Cs3InP2 (P-1): calculated and measured properties

Volume. Measurements give 38.09 Å³/atom (diffraction). Calculations give 37.52 Å³/atom with r2SCAN+rVV10.